Task: estimate the r²SCAN+D3(BJ) result for WS3 [P4/ncc].
Answer: lattice constant a 5.799 Å, lattice constant c 11.38 Å, density 4.860 g/cm³, mean distance to the nearest neighbour 2.187 Å and mean spacing of the layers 5.691 Å

Q: What does HSE06@PBE give for SbI3Cl8 [P-1]?
A: The calculated widest gap near the Fermi level is 2.066 eV and the calculated gap between filled and empty levels is 2.066 eV.

Task: estimate the GGA-PBE result for B20 iron monosilicide(001) (6.7 Å thick film) (remark: doubtful: the average over energy may be far from the value at the Fermi level itself, and can even change the other way).
Answer: density of states within about 0.2 eV of the Fermi level 1.500 states/eV per atom

Q: What does HSE give for the (110) surface of ZnTe [F-43m] (6.4 Å film)?
A: The calculated band gap is 2.1 eV.
In the lab, bulk ZnTe (zincblende, F-43m) shows a band gap of 2.3 eV.

Q: What does HSE06@PBE give for a 2D slab of GaTe (gallium telluride) [R3m, #160] (4-layer)?
A: The calculated smallest direct gap is 1.399 eV.
Experiment gives GaTe (P63/mmc) a smallest direct gap of 1.45 eV (film, optical transmission).

Task: estimate the r²SCAN result for Pd4Se [P-421c].
Answer: density of states within about 0.2 eV of the Fermi level 0.462 states/eV per atom

Q: What does PET-OMAD-S (machine-learned potential) give for Ba₂ScTaS₆(11-20) [R-3, #148] (7.1 Å thick film)?
A: The surface energy is 0.5 J/m2.

Q: What does r²SCAN+D4 give for a neutral native C interstitial in cubic diamond (carbon) (supercell of 32 atoms)?
A: The net spin moment of the cell is 2 μB and the largest spin moment on one atom is 0.267 μB.

Task: estimate the GGA-PBEsol result for CoCuAl₂ [P4/mmm, #123].
Answer: volume 12 Å³/atom

Task: estimate the HSE06@PBE result for ordered Ge₀.₁₂₅Si₀.₈₇₅(010) [Cmm2, #35] (H-terminated 19.0 Å slab).
Answer: calculated smallest direct gap 1.209 eV

Task: estimate the DFT-LDA result for a neutral missing Ge atom in chalcopyrite-type zinc germanium phosphide (relative to the pure elements, supercell of 32 atoms).
Answer: formation energy 4.1 eV

Task: estimate the PBE+D3 result for a neutral missing In atom (site 1 of 7) in ordered In₀.₈₇₅Ga₀.₁₂₅N [P3m1, #156] (supercell of 48 atoms).
Answer: net spin moment of the cell 3.009 μB and largest spin moment on one atom 0.644 μB

Q: What does DFT-LDA give for TiNiS₂(010) [Imm2, #44] (5.6 Å thick film)?
A: The calculated band gap is 0.0 eV.

Q: What does r²SCAN+SOC give for W₂MoGe₂Si₄ [Fmm2, #42]?
A: The density of states within about 0.4 eV of the Fermi level is 0.131 states/eV per atom.

Q: What does r²SCAN+D3(BJ) give for ordered KMg₀.₅Zn₀.₅F₃ [Fm-3m, #225]?
A: The volume is 13 Å³/atom.

Q: What does PBE+D3(BJ) give for the (100) surface of GeSiO4 [Cmmm] (9.1 Å film)?
A: The calculated smallest direct gap is 2.373 eV.

Task: estimate the GGA-PBEsol result for La₄N₃H₃(100) [P2/m, #10] (6.0 Å thick film).
Answer: surface energy 0.8 J/m2

Task: estimate the GLLB-SC result for ordered GeS₀.₅Se₀.₂₅Te₀.₂₅ [Pm, #6].
Answer: calculated smallest direct gap 0.557 eV

Task: estimate the GGA-PBEsol result for neutral W on the Mo site (site 2 of 2) in ordered W₀.₂Mo₀.₈C [Amm2, #38] (supercell of 30 atoms).
Answer: mean outward shift of the defect site's first shell of neighbours -0.003 Å and largest shift of a host atom 0.004 Å

Task: estimate the r²SCAN result for a Bi atom occupying a Sn lattice site in NaCl-type tin antimonide (1/16 substitution) (remark: doubtful).
Answer: substitution energy 0.0 eV

Task: estimate the PET-MAD-S 1.6 (machine-learned potential) result for a P atom occupying a N lattice site in WC-type niobium nitride (1/18 substitution).
Answer: substitution energy 2.9 eV

Task: estimate the PBE0@PBE result for a (100) slab of K₂S₃ (potassium trisulfide) [Cmc2₁, #36] (3.6 Å thick film).
Answer: electron affinity 2.3 eV

Task: estimate the MACE-MPA-0+D3(BJ) (machine-learned potential) result for Zn substituting for Ga in luzonite-type Ga3InP4 [P-43m] (1 in 12).
Answer: substitution energy 0.2 eV

Task: estimate the SevenNet-0 (machine-learned potential) result for Ba₂TaSnO₆ [Fm-3m, #225].
Answer: elastic Debye temperature 367.9 K